Simulation summary

PET-OMAD-S (machine-learned potential) predicts that Cd₃Sb₂ (space group Pn3̄m) has a ΔH_f of 0.15 eV per atom. As measured, Cd3Sb2 (phase not stated) has a formation enthalpy of -4 kcal/mol, or -0.0347 eV/atom. GGA-PBE predicts that Mn3IrN (space group P-4m2) has a ΔH_f of -0.33 eV per atom. PBE+D3(BJ) predicts that Ti2SSe3 (space group P3m1) has a ΔH_f of -1.20 eV per atom. MACE-MPA-0 (machine-learned potential) gives TiSi (space group P6₃/mmc) a ΔH_f of -0.06 eV per atom. As measured, TiSi (Pnma) has a formation enthalpy of -145 kJ/mol (direct reaction calorimetry).